First-principles data

With PBEsol, we obtain for CoMn [P4/mmm, #123] a site magnetic moment (max.) of 2.13 μ_B, a μ_0M_s of 0.00 T and an abs((N_↑ − N_↓)/(N_↑ + N_↓)) at E_F of 0.00 %.
With r2SCAN, we obtain for xenotime YPO4 [I4_1/amd, #141] a K_0 of 150 GPa. Experimentally, it has a bulk modulus of 149 GPa (zircon, 300 K, synchrotron powder XRD).
Calculations on SnSrSe2 [R-3m, #166] with DD-r²SCANH with spin-orbit coupling yield an excess of the smallest direct bandgap over the fundamental bandgap at the DD-r2SCANH level of 0.00 eV.
Calculations on Ba24CsO24 [Cmmm, #65] with r²SCAN+rVV10 yield an average volume per atom of 26.2 Å3/atom.
With r²SCAN+rVV10, we obtain for Cs2Ge2Se5 [P-43m, #215] a net magnetization of 0.00 Bohr magnetons per atom.
With r2SCAN, we obtain for CaNd6N7 [R-3] an average volume per atom of 16.9 Å3/atom.
With r2SCAN, we obtain for Ta8Cs3Te4Se6S6 [P-6m2, #187] a theoretical energy gap of 0.00 eV.
Calculations on a dilute Cu solute in Fe6Co5Si [Imm2] with r2SCAN yield a solution energy of Cu of 0.61 eV, a solution enthalpy ΔH_sol of Cu at the solid solubility limit of 0.61 eV, a misfit volume of Cu of 1.1 Å^3 and a heat of solution at saturation minus that from the element of 0.00 eV.
Calculations on Au12Ti28Si2C21(001) surface [P-1, #2] with RPBE yield a DFT (RPBE) adsorption energy for H* of -0.24 eV, a DFT (RPBE) adsorption energy for Cl* of -0.84 eV and a ΔE_H* − ΔE_Cl* (RPBE) of 0.60 eV.
Calculations on ThYSi2(001) surface [Pmma, #51] with r2SCAN (remark: on the Th side of (001), next to Si and Th) yield a r2SCAN N2* dissociation barrier of 0.11 eV and a r²SCAN co-adsorption energy of adjacent N2 fragments of -3.32 eV.
With HSE06, we obtain for Ge17Te2 [R-3m, #166] a theoretical minimum direct band gap of 0.46 eV.
Calculations on Ga2Al5IrO12 [P-1] (carriers: electrons) with HSE06 yield an effective mass m* of electrons along the axis of smallest mass from the HSE06 hybrid functional of 0.39 m0, a HSE06 conduction-band effective mass in the heavy-mass direction of 0.45 m0, an assured m*_DOS,e (HSE06) of 0.40 m0, an electron Fermi-surface complexity factor calculated with the HSE06 hybrid functional of 1, an assured electron Fermi-surface complexity factor N_v*K* at the HSE06 level of 1 and a minimum vertical separation between the two lowest conduction bands near the CBM (HSE06) of 0.83 eV.